Computed values

Task: estimate the optPBE-vdW result for Sn2Au2Sr in I4/mmm, #139.
Answer: calculated Eg 0.00 eV

Q: What does DFT-PBEsol give for BiRhLaO6 in P312, #149?
A: The calculated Eg is 0.00 eV.

Q: What does vdW-DF3-opt2 give for PtRhIrTi in Pmmm, #47 (uniaxial strain ∥ [100]: +3%)?
A: The calculated Eg is 0.00 eV.

Task: estimate the BEEF-vdW result for MoTiS3Se in P3m1, #156 (uniaxial strain ∥ [11-20]: +1.5%).
Answer: calculated Eg 0.00 eV

Q: What does DFT-HSE06 give for Hf2TiS5Se in Cm?
A: The calculated Eg is 1.19 eV.

Task: estimate the DFT-HSE06 result for Hf2TiB6 in P6/mmm, #191 (in the ScHf2B6 lattice).
Answer: calculated Eg 0.00 eV

Q: What does DFT-HSE06 give for Zn2Cd3Se2Te3 in R3m, #160 ((0001) plane strained biaxially by +1.5%)?
A: The calculated Eg is 1.24 eV.

Q: What does DFT-PBEsol give for BaAs in C2/m, #12?
A: The calculated Eg is 0.00 eV.

Task: estimate the DD-r²SCANH result for CdScCsF6 in P312, #149.
Answer: calculated Eg 11.10 eV

Task: estimate the WC result for InSn3C3N in Pm.
Answer: calculated Eg 0.48 eV

Task: estimate the DFT-HSE06 result for Ga4InSb5 in R3m, #160.
Answer: calculated Eg 0.41 eV

Q: What does HISS give for InZrHf2 in P4/mmm, #123?
A: The calculated Eg is 0.00 eV.

Q: What does DFT-PBEsol give for Ni3CoLa4Ca2 in Cm, #8?
A: The calculated Eg is 0.00 eV.

Task: estimate the TASK result for BiGaCdSe in R3m, #160.
Answer: calculated Eg 0.00 eV

Task: estimate the r²SCAN+D4 result for Al5P2AsN2 in I-4m2, #119 (external pressure of 1.5 GPa).
Answer: calculated Eg 1.47 eV

Q: What does sX-LDA give for In4B2As3Sb3 in P3m1, #156 (in the Ga4B2As3Sb3 lattice)?
A: The calculated Eg is 0.00 eV.

Q: What does B3PW91 give for InPOS3 in P1, #1?
A: The calculated Eg is 3.99 eV.

Task: estimate the DFT-HSE06 result for TiSiC2 in P-4m2, #115 (external pressure of 3 GPa).
Answer: calculated Eg 1.54 eV

Q: What does DD-RSH-CAM give for BiKSe2 in R3m, #160?
A: The calculated Eg is 1.70 eV.
Measurements on BiKSe2 (R-3m) find a band gap of 1.09 eV (powder, diffuse reflectance).

Task: estimate the DFT-r2SCAN result for Ba2MnTeO6 in Fm-3m (-1.5% biaxial strain in the (001) plane) (remark: not the ground state).
Answer: calculated Eg 0.47 eV

Q: What does DFT-HSE06 give for Zn2Ir2La in I4/mmm, #139?
A: The calculated Eg is 0.00 eV.

Q: What does LDA (VWN) give for Cu2MgGeTe4 in I-42m, #121 ((001) plane strained biaxially by +4.5%)?
A: The calculated Eg is 0.00 eV.

Task: estimate the optB86b-vdW result for SnHf2S2Se4 in P3m1, #156 ((0001) plane strained biaxially by +1.5%).
Answer: calculated Eg 0.44 eV

Q: What does HSE12s give for Si5C2Ge3 in R3m, #160 (external pressure of 2 GPa)?
A: The calculated Eg is 0.00 eV.